DFT results

CaY2Te4 in P-3m1, trigonal by r2SCAN+rVV10 => average volume per atom 35 A^3/atom
Lu2Mn3Ru in P63/mmc by DFT (r2SCAN) => heat of formation -0.3 eV per atom
Zr2Mn3Si in R-3m, rhombohedral by DFT (r2SCAN) => average volume per atom 16 A^3/atom
KCrF5 in C2/c, monoclinic by r2SCAN+U => magnetization M 0.0 Bohr magnetons per atom
rubidium nickel tribromide (RbNiBr3) in P63/mmc, hexagonal by r2SCAN+rVV10 => calculated minimum direct band gap 1.93 eV
Th2AsON in I-4m2, tetragonal by hybrid DFT (HSE06) => heat of formation -2.4 eV per atom
MnWF5 in I-4, tetragonal by r2SCAN+U => heat of formation -2.6 eV per atom
TiCoOsGa in F-43m by DFT (r2SCAN) => bulk modulus B0 234 GPa
tetragonal thallium indium ditelluride in I4/mcm, tetragonal by hybrid DFT (HSE06) => average volume per atom 34 A^3/atom; vs experimental value: volume 32.28 Å³/atom (diffraction)
LiCr2BO8 in P-4, tetragonal by hybrid DFT (HSE06) => calculated Eg 4.1 eV
K3CuS2 in Ibam, orthorhombic by HSEsol => magnetization M 0.0 Bohr magnetons per atom
AlNbSe4Br4 in P-1, triclinic by r2SCAN+rVV10 => magnetization M 0.0 Bohr magnetons per atom
Mg2FeTcO6 in R3, rhombohedral by r2SCAN+U => maximum local moment m_max 3.87 Bohr magnetons, Js 0.34 T, abs((N_↑ − N_↓)/(N_↑ + N_↓)) at EF 100 %, energy advantage of parallel spin alignment over the best alternative arrangement -140.1 meV per magnetic atom
Cs2RbK(O2)2 in C2, gap: HSE06, wavelength: 589, thickness: 500 by r2SCAN with independent particles and HSE06's gap, where absorption reaches 1 per μm => absorption onset (α = 1 μm⁻¹) 3.70 eV
LaPtBH in P4/nmm, tetragonal by DFT (r2SCAN) => density 9.38 g/cm³, cohesive energy Ec 5.18 eV per atom, DOS at EF 0.395 per eV per atom
Cs4P2O7 in C2/m, monoclinic by DFT (r2SCAN) => magnetization M 0.0 Bohr magnetons per atom